Computed values

Crystal	Space group	System	Functional	Remark	Heat of formation [eV per atom]	experiment
Ru2GeSi	#4	-	PBE+rVV10L	doubtful: it includes the strain energy of another functional's geometry	-0.4	-
PtCoB2	Pmn21	-	WC	doubtful: it includes the strain energy of another functional's geometry	-0.2	-
PNb2VO10	Pm	-	DFT-r2SCAN	-	-2.4	-
Al6NbTa	#12	-	MACE-MPA-0 (machine-learned potential)	-	-0.4	-
SnHfCaPbO6	#216	-	vdW-DF-C09	-	-2.5	-
Ga2In2NAs3	#160	-	DFT-r2SCAN	-	-0.2	-
In2SeS	-	nanosheet	PET-OMAD-S (machine-learned potential)	-	-0.5	-
Hg2SSe	#156	-	DFT-PBE	doubtful	-0.2	-
MnMg3Rb4F12	#166	-	PBE+U	-	-3.4	-
CoTaSi2	#47	-	PET-OMat-S (machine-learned potential)	-	-0.2	-
Al2GaInN4	#6	-	BLYP	-	-0.9	-
Ga2PAs	#8	-	DFT-PBE	-	-0.4	-
Ga2MgH8	#164	-	r²SCAN+rVV10	doubtful: it includes the strain energy of another functional's geometry	0.0	-
In4AlSb5	Imm2	-	PET-OMAD-S (machine-learned potential)	-	-0.1	-
InScN2	#2	-	r²SCAN+rVV10	doubtful: it includes the strain energy of another functional's geometry	-1.1	-
beta-MoSi2	#180	-	DFT (LDA)	-	-0.5	MoSi2 (tetragonal, I4/mmm): formation enthalpy = -131.8 kJ/mol (298 K)
CrHg6	Fm-3m	-	DFT-PBEsol	-	0.2	-
stishovite (SiO2)	P42/mnm	-	PBE+D3(BJ)	doubtful: it includes the strain energy of another functional's geometry	-2.7	formation enthalpy = -874.4 kJ/mol (stishovite, 298 K)
Cu7Ag2Pd3	#115	-	PET-OMat-S (machine-learned potential)	-	-0.1	-
Tl2Zn3CrSe4	#115	-	DFT (LDA)	doubtful: it includes the strain energy of another functional's geometry	-0.2	-
2H beta-GaSe	-	-	PBE+D3(BJ)	-	-0.6	GaSe (phase not stated): formation enthalpy = -146.4 kJ/mol (298 K)
VTaTi2Si4	#47	-	DFT-r2SCAN	-	-0.4	-
VNiLiO4	#74	-	PBE+U	-	-2.1	-
PbCdSeTe	R3m	-	DFT-PBEsol	-	-0.4	-
Al8P5As3	Pm	-	SevenNet-0+D3(BJ) (machine-learned potential)	-	-0.5	-
BiInLa	#109	-	DFT-PBE	-	-0.5	-
ZrHfSi2O8	#6	-	DFT-PBEsol	-	-3.1	-
MgCsF3	#221	-	DFT (LDA)	-	-3.7	-
AuLiSb	#129	-	MACE-MPA-0 (machine-learned potential)	-	-0.2	-
γ-CuTi	-	-	SevenNet-0 (machine-learned potential)	-	-0.2	formation enthalpy = -22.25 kJ/mol (calorimetry)
Al3P2As	P3m1	-	DFT-PBE	-	-0.6	-
Al6ZnHg	#123	-	DFT-r2SCAN	-	0.1	-